Computed values

With PBEsol, we obtain for NaCl-type AgCl a cell volume per atom of 20.2 Å³ per atom. Measurements on it find a volume of 21.33 Å³/atom (diffraction).

Calculations on AgInTe2 (space group #115) with PET-MAD-S 1.6 (machine-learned potential) yield a cell volume per atom of 34.0 Å³ per atom. Experiment gives AgInTe2 (I-42d) a volume of 33.02 Å³/atom (diffraction).

Calculations on CuNi6Al (space group #123) with EAM (force field) yield a cell volume per atom of 11.5 Å³ per atom.

Calculations on Sc6AlInN8 (space group #10) ([010] axis strained uniaxially by -0.5%) with PET-OMAD-S (machine-learned potential) yield a cell volume per atom of 11.0 Å³ per atom.

Calculations on SrCaHf2O6 (space group #225) with MACE-MPA-0 (machine-learned potential) yield a cell volume per atom of 14.0 Å³ per atom.

Calculations on beta-Zn2P2O7 with MACE-MPA-0 (machine-learned potential) yield a cell volume per atom of 11.2 Å³ per atom. Measurements on Zn2P2O7 (C2/c) find a volume of 11.02 Å³/atom (350 K, diffraction).

Calculations on Sc2AlP3 (space group #187) with r2SCAN yield a cell volume per atom of 18.3 Å³ per atom.

With PBE, we obtain for SnGeSeTe (space group #25) ((001) in-plane biaxial strain of +0.75%) a cell volume per atom of 29.6 Å³ per atom.

With PBE+D3(BJ), we obtain for AgO4I (space group #121) ((001) in-plane biaxial strain of +1%) a cell volume per atom of 16.3 Å³ per atom. In the lab, unstrained AgO4I (I41/a) shows a volume of 14.51 Å³/atom (diffraction).

With SevenNet-0 (machine-learned potential), we obtain for Ca4CI4 (space group I4/mmm) (at 3 GPa) a cell volume per atom of 27.7 Å³ per atom.

With PET-OMAD-S (machine-learned potential), we obtain for ScLuAl2O6 (space group #51) (at a pressure of 6 GPa) a cell volume per atom of 9.5 Å³ per atom.

Calculations on GeSi2N4 (space group #11) with PBE yield a cell volume per atom of 11.4 Å³ per atom.

Calculations on LaF3 (space group #62) ([100] axis strained uniaxially by -1%) with PET-OMat-S (machine-learned potential) yield a cell volume per atom of 14.6 Å³ per atom. Experimentally, unstrained LaF3 (P-3c1) has a volume of 13.69 Å³/atom (diffraction).

With PBE, we obtain for InAlAsP (space group #25) ([100] axis strained uniaxially by +2%) a cell volume per atom of 25.1 Å³ per atom.

Calculations on Cu2ScAlO4 (space group #12) with PBEsol+U yield a cell volume per atom of 11.2 Å³ per atom.

With RPBE, we obtain for IrRh (space group #25) a cell volume per atom of 14.5 Å³ per atom.

With PBE, we obtain for BiScO3 (space group R3c) a cell volume per atom of 14.1 Å³ per atom. When BiScO3 (C2) is measured, the volume is 13.73 Å³/atom (diffraction).

Calculations on Fe7Co5Ni2 (space group #10) ((001) in-plane biaxial strain of +2%) with PET-OMat-S (machine-learned potential) yield a cell volume per atom of 11.7 Å³ per atom.

With SevenNet-0 (machine-learned potential), we obtain for MnGa4 (space group Im-3m) a cell volume per atom of 17.6 Å³ per atom.

Calculations on ZrNiCu (space group #189) ([1-100] axis strained uniaxially by -0.75%) with PBE yield a cell volume per atom of 15.1 Å³ per atom.

With PET-MAD-S 1.6 (machine-learned potential), we obtain for Ga2NSb (space group #156) (at a pressure of 5 GPa) a cell volume per atom of 17.5 Å³ per atom.

Calculations on Pt2AgCuAl12 (space group #156) (at a pressure of 20 GPa) with MACE-MPA-0 (machine-learned potential) yield a cell volume per atom of 14.3 Å³ per atom.

With MACE-MPA-0 (machine-learned potential), we obtain for LaFe2P2 (space group #139) ((001) in-plane biaxial strain of -0.8%) a cell volume per atom of 15.6 Å³ per atom.

With PBEsol, we obtain for RuCo3Si8 (space group C2/m) (at 1.5 GPa) a cell volume per atom of 12.9 Å³ per atom.

Calculations on Al4Se3S (space group #160) with PET-OMat-S+D3(BJ) (machine-learned potential) yield a cell volume per atom of 23.7 Å³ per atom.

Calculations on Cd4SSe3 (space group #123) with LDA yield a cell volume per atom of 21.3 Å³ per atom.

Calculations on PtPd4CoSi3 (space group #6) with PBEsol yield a cell volume per atom of 13.6 Å³ per atom.

Calculations on InGa4Bi5 (space group #160) with PBE yield a cell volume per atom of 34.9 Å³ per atom.

With revTPSS, we obtain for AgTaO3 (space group #167) a cell volume per atom of 12.2 Å³ per atom. Experiment gives AgTaO3 (R3c) a volume of 12.10 Å³/atom (diffraction).

Calculations on In2GaAl2As5 (space group #160) ((11-20) in-plane biaxial strain of -2%) with PBE+D3(BJ) yield a cell volume per atom of 24.5 Å³ per atom.

With PBEsol, we obtain for WCo2Al (space group #225) (spins antiparallel between neighbouring (001) planes) a cell volume per atom of 12.3 Å³ per atom.

Calculations on AuGaAl2Sb4 (space group #8) with r2SCAN yield a cell volume per atom of 29.3 Å³ per atom.